Simulation summary

When NaLaAg2Zn2 [Cm] is calculated with PBEsol, the lattice parameter along the a axis is 10.40 angstrom, the b-axis length is 4.668 angstrom, the length of lattice vector c is 7.244 angstrom, the ρ is 6.601 g/cm^3, the ⟨dNN⟩ is 2.770 angstrom and the conventional unit cell angle β is 133.3 degrees.
We ran PBE on B(Si) in WSiC2 [R3m] (substituted fraction x = 1/7) and found that its DOS within ~0.4 eV of EF is 0.352 states/eV per atom.
When a (100)-oriented film of TaAsP (~12 Å thick, indexed on the ordered crystal's axes, outermost As replaced by Si) is calculated with PBEsol (remark: doubtful: the average over energy may be far from the value at the Fermi level itself, and can even change the other way), the DOS within ~0.2 eV of EF is 0.370 states/eV per atom.
We ran SevenNet-0 (machine-learned potential) on a sheet of HfZrSeSO4 and found that its E_f is -2.20 eV per atom.
We ran r2SCAN on RbNaTa4O12 [F-43m] and found that its computed energy gap is 0.00 eV.
We ran PBE+D3 on the (11-20) surface of wurtzite CdO [P63mc] (5.5 Å film) (remark: doubtful: it includes the strain energy of another functional's geometry) and found that its surface energy γ is 1.03 J m-2. As measured, CdO (Fm-3m) has a mean surface energy of 0.5 J/m² (rough surface enthalpy from heat of dissolution of powder, heat of solution calorimetry).
When Hf5Al2C3 [R-3m] is calculated with PBEsol, the DOS within ~0.4 eV of EF is 0.287 states/eV per atom.
We ran SevenNet-l3i5 (machine-learned potential) on neodymium copper oxide (Nd2CuO4) [I4/mmm] and found that its mean atomic volume is 13.9 Å³ per atom. Experimentally, it has a volume of 13.45 Å³/atom (20 K, diffraction).
When a (10-10) film of Ta2NbN3 (about 9 Å thick (on the ordered crystal's own axes), with P for the outermost N) is calculated with PBEsol, the E_vac − EF is 4.96 eV.
We ran PBE on a neutral Al vacancy (site 2 of 2) in D022 ZrAl3 [I4/mmm] (36-atom cell) and found that its average outward displacement of the defect's nearest neighbors is -0.012 angstrom and its largest displacement magnitude among host-lattice atoms is 0.044 angstrom.
We ran MACE-MPA-0 (machine-learned potential) on the (010) surface plane of Ta2NbCN2 [Amm2] (18.5 Å thick) and found that its surface energy γ is 2.51 J m-2.
We ran LDA on neutral V(Si) in Co2ZrSi2 [I4/mmm] (25-atom host supercell, chemical potentials taken from the elemental phases) (remark: doubtful: it includes the strain energy of another functional's geometry) and found that its defect formation energy is 4.13 eV.
When strontium dichloride (SrCl2) [Pnnm] is calculated with PBEsol, the mean atomic volume is 32.6 Å³ per atom. Experiment gives SrCl2 (Fm-3m) a volume of 28.23 Å³/atom (diffraction).
When Sc substituting for Ca in Li4CaCdGe2 [R-3m] (1 in 4) is calculated with PBEsol (remark: doubtful: it includes the strain energy of another functional's geometry), the substitution energy is 0.04 eV.
We ran LDA on ordered PbSe0.5Te0.5 [R-3m] and found that its lattice parameter along the a axis is 4.384 angstrom, its length of lattice vector c is 21.43 angstrom, its ρ is 8.671 g/cm^3, its ⟨dNN⟩ is 3.065 angstrom and its shortest nearest-neighbor distance is 3.031 angstrom.
We ran HSE06 on the (11-20) surface plane of ordered MgS0.8Se0.2 [R3m] (6.0 Å thick) and found that its ionization energy is 6.64 eV.
When the (11-20) surface plane of ordered Mg0.5Hg0.5Se [R3m] (6.4 Å thick) is calculated with PBEsol, the electron affinity χ is 4.19 eV.
When In2AlAsSb2 [F222] is calculated with r2SCAN+D3(BJ), the DOS within ~0.4 eV of EF is 0.361 states/eV per atom.
When GaAl5As6 [P3m1] is calculated with HSE06, the computed largest eigenvalue gap in the neighborhood of the Fermi level is 2.038 eV and the computed occupied-unoccupied gap is 2.038 eV.
When a sheet of WSe2 is calculated with PBEsol, the computed energy gap is 1.67 eV.
We ran PET-OMat-S+D3(BJ) (machine-learned potential) on InGa3Al2N6 [Cm] and found that its mean atomic volume is 11.8 Å³ per atom.
When the (100) surface of Zn5SeTe4 [I-4] (14.2 Å film) is calculated with PET-MAD-S 1.6 (machine-learned potential), the surface energy γ is 0.64 J m-2.
We ran SevenNet-0 (machine-learned potential) on the (100) surface plane of In2GaP3 [Imm2] (6.1 Å thick) and found that its surface energy γ is 0.56 J m-2.
When N(S) in ordered Hf0.5Zr0.5GeS4 [P422] (N doping level: 6.25%) is calculated with PBE (remark: doubtful), the DOS within ~0.4 eV of EF is 0.192 states/eV per atom.
We ran LDA on neutral H(i) in lead titanium oxide (PbTiO3) [P4mm] (30-atom host supercell, chemical potentials taken from the elemental phases) and found that its defect formation energy is 0.91 eV.
We ran SevenNet-0 (machine-learned potential) on half-Heusler MnNiAs and found that its mean atomic volume is 14.5 Å³ per atom.
We ran r2SCAN on Cd9TeSe8 [R3m] (long dopant–dopant distance) and found that its pair interaction energy E_int (negative values indicate attraction) is -0.033 eV.
When Ge substituting for As in PtAs [P63/mmc] (25% Ge) is calculated with r2SCAN+rVV10, the DOS within ~0.4 eV of EF is 0.421 states/eV per atom.
When Zn(Al) in ordered Sc0.5In0.25Al0.25N [C2/m] (substituted fraction x = 1/4) is calculated with PBE, the lattice parameter along the a axis is 10.36 angstrom, the b-axis length is 3.201 angstrom, the length of lattice vector c is 5.548 angstrom, the mean dopant-site bond length (CN = 6) is 2.290 angstrom and the relative change in volume per atom is 1.192 %.
We ran revPBE on the (11-20) surface plane of Ti2CoCuSb2 [R3m] (4.2 Å thick) and found that its E_vac − EF is 4.06 eV.
When the (11-20) surface plane of ordered In0.5Ga0.5As0.5Sb0.5 [P3m1] (8.6 Å thick) is calculated with PBEsol, the ionization energy is 4.91 eV.
When Ti(Sc) in YScInN3 [I4mm] (substituted fraction x = 1/5) is calculated with PBE, the lattice parameter along the a axis is 3.328 angstrom, the length of lattice vector c is 14.22 angstrom, the mean dopant-site bond length (CN = 6) is 2.234 angstrom and the relative change in volume per atom is -0.654 %.